Q: What does HSE06 give for AgAsLiMnTe<sub>4</sub> (space group No. 82)?
A: The largest local spin magnetic moment μ<sub>spin</sub> is 4.287 μB.

Q: What does TASK give for Cl<sub>6</sub>HgK<sub>2</sub>Mn (space group No. 2) (remark: not the ground state)?
A: The largest local spin magnetic moment μ<sub>spin</sub> is 4.603 μB.

Q: What does PBEsol give for the (110) surface of TiAu2Cu (space group P4/mmm) (4.2 Å film) (remark: doubtful)?
A: The largest local spin magnetic moment μ<sub>spin</sub> is 0.753 μB.

Q: What does LDA give for a (11-20) slab of Co<sub>2</sub>Cu<sub>5</sub> (space group No. 166) (film 3.7 angstroms in thickness)?
A: The largest local spin magnetic moment μ<sub>spin</sub> is 1.862 μB.

Q: What does LDA give for Cu<sub>2</sub>GeO<sub>4</sub> (space group No. 15)?
A: The largest local spin magnetic moment μ<sub>spin</sub> is 0.079 μB.
As measured, Cu2GeO4 (I41/amd) has an ordered moment of 0.89 μB (for Cu, 2 K, neutron powder diffraction).

Q: What does PBEsol give for Fe replacing Pd (Fe<sub>Pd</sub>) (site 2 of 3) in tetragonal PdS (sublattice concentration 1/16)?
A: The largest local spin magnetic moment μ<sub>spin</sub> is 2.066 μB.

Task: estimate the PBEsol result for CdCl<sub>6</sub>MnNa<sub>2</sub> (space group No. 146).
Answer: largest local spin magnetic moment μ<sub>spin</sub> 4.399 μB

Task: estimate the mBEEF result for a neutral K vacancy in KInTe2 (space group I4/mcm) (32-atom cell).
Answer: largest local spin magnetic moment μ<sub>spin</sub> 0.037 μB

Q: What does HSE06 give for a (001) slab of Br<sub>6</sub>IrK<sub>2</sub> (space group No. 12) (film 17.8 angstroms in thickness)?
A: The largest local spin magnetic moment μ<sub>spin</sub> is 0.688 μB.

Task: estimate the r2SCAN result for RbCaVI2Cl4 (space group C2).
Answer: largest local spin magnetic moment μ<sub>spin</sub> 1.905 μB and mixing enthalpy with respect to P312 RbCaVCl<sub>6</sub> and P312 RbCaVI<sub>6</sub> -39.23 meV per atom

Task: estimate the r2SCAN result for a (010) slab of Mn<sub>2</sub>O<sub>6</sub>SbV (space group No. 14) (film 5.4 angstroms in thickness) (remark: not the ground state).
Answer: largest local spin magnetic moment μ<sub>spin</sub> 4.209 μB

Task: estimate the HSE06+D3(BJ) result for MoSe<sub>4</sub>V (space group No. 164).
Answer: largest local spin magnetic moment μ<sub>spin</sub> 1.347 μB

Task: estimate the r2SCAN result for Na<sub>4</sub>NiO<sub>6</sub>Te (space group No. 2).
Answer: largest local spin magnetic moment μ<sub>spin</sub> 1.666 μB

Q: What does HSE06 give for a (101) slab of Br<sub>4</sub>Cl<sub>2</sub>MnTl<sub>2</sub> (space group No. 139) (film 22.8 angstroms in thickness)?
A: The largest local spin magnetic moment μ<sub>spin</sub> is 3.389 μB.

Task: estimate the PBEsol result for F replacing O (F<sub>O</sub>) (site 4 of 6) in AlNbO<sub>4</sub> (space group No. 3) (sublattice concentration 1/24) (remark: doubtful: differences from other cells or methods may come from unequal k-meshes, smearings or other settings).
Answer: largest local spin magnetic moment μ<sub>spin</sub> 0.324 μB

Task: estimate the rVV10 result for F<sub>12</sub>NiV<sub>2</sub> (space group No. 2).
Answer: largest local spin magnetic moment μ<sub>spin</sub> 1.681 μB

Task: estimate the TM result for ordered Cs<sub>0.5</sub>Rb<sub>0.5</sub>NpCuS<sub>3</sub> (space group No. 38).
Answer: largest local spin magnetic moment μ<sub>spin</sub> 3.141 μB

Task: estimate the HISS result for a (110)-oriented film of Cr<sub>2</sub>Mg<sub>2</sub>O<sub>7</sub> (film thickness ~15 Å, plane indexed on the ordered lattice).
Answer: largest local spin magnetic moment μ<sub>spin</sub> 1.587 μB

Task: estimate the HSE06 result for the (110) surface of Co5Pt4 (space group I4/mmm) (11.1 Å film).
Answer: largest local spin magnetic moment μ<sub>spin</sub> 2.369 μB

Task: estimate the HSE06 result for NbMoWCrN2 (space group P4mm).
Answer: largest local spin magnetic moment μ<sub>spin</sub> 2.526 μB

Q: What does r2SCAN+rVV10 give for Ba<sub>3</sub>Mn<sub>2</sub>O<sub>9</sub>W (space group No. 164)?
A: The largest local spin magnetic moment μ<sub>spin</sub> is 3.564 μB.

Q: What does LDA give for CaCr<sub>2</sub>Se<sub>4</sub> (space group No. 10)?
A: The largest local spin magnetic moment μ<sub>spin</sub> is 3.287 μB.

Task: estimate the HLE17 result for Cl<sub>6</sub>IrMn (space group No. 5).
Answer: largest local spin magnetic moment μ<sub>spin</sub> 4.369 μB

Task: estimate the HSE12s result for a (010) slab of MgO<sub>3</sub>V (space group No. 63) (film 15.2 angstroms in thickness).
Answer: largest local spin magnetic moment μ<sub>spin</sub> 0.800 μB